Within HSE06 hybrid DFT, Ti$_{2}$ZnZr$_{3}$ [No. 123] is found to have a minimum optical phonon frequency ω$_{min}$ at the Γ point (imaginary modes negative) of 88.44 cm-1.
Within r2SCAN meta-GGA, TiCoPtGa [I-4m2] (remark: without LO-TO splitting) is found to have a highest phonon wavenumber at q = 0 (without LO–TO splitting) of 288 cm-1.
Within MACE-MPA-0 (machine-learned potential), CHfN$_{3}$V$_{3}$ [No. 107] is found to have an arithmetic mean of the Voigt and Reuss shear moduli of 116.7 GPa, an E$_{Hill}$ of 303.4 GPa, a stiffness matrix element C11 of 535.2 GPa, a stiffness matrix element C12 of 144.4 GPa, a stiffness matrix element C13 of 127.8 GPa and a stiffness matrix element C33 of 420.6 GPa.
Within MACE-MPA-0+D3(BJ) (machine-learned potential), SrOBr [C2/m] (on the lattice of CaOBr) is found to have a minimum optical phonon frequency ω$_{min}$ at the Γ point (imaginary modes negative) of 62.76 cm-1.
HfNi$_{2}$Si$_{2}$ [No. 139] was studied in PET-MAD-S 1.6 (machine-learned potential), where its volume equals 13.3 Å3/atom.
Cu2ZnBr4 [P-42m] was studied in DFT-LDA, where its volume equals 23.1 Å3/atom.
Within GGA-PBEsol, CuPtTi [No. 187] is found to have a ΔE$_{f}$ of -0.51 eV/atom.
Within HSE06 hybrid DFT, GeTe$_{3}$ [No. 123] (remark: doubtful: it includes the strain energy of another functional's geometry) is found to have a ΔE$_{f}$ of 0.10 eV/atom.
MoN2F4 [P-1] (at 2 GPa) was studied in r2SCAN+rVV10, where its minimum optical phonon frequency ω$_{min}$ at the Γ point (imaginary modes negative) equals 38.53 cm-1.
Within r2SCAN meta-GGA, Cs2NaGaF6 [Fm-3m] (remark: without LO-TO splitting) is found to have a highest phonon wavenumber at q = 0 (without LO–TO splitting) of 496 cm-1.
KB2NbO6 [R-3] was studied in SevenNet-l3i5 (machine-learned potential), where its volume equals 13.3 Å3/atom.
GaAl3N4 [P-43m] (-0.75% biaxial strain in the (111) plane) was studied in HSE06 hybrid DFT, where its theoretical band gap equals 4.64 eV. In experiments on GaAl3N4 (alloy, P63mc), the band gap is 5.2 eV (film, doped, 295 K, photoluminescence).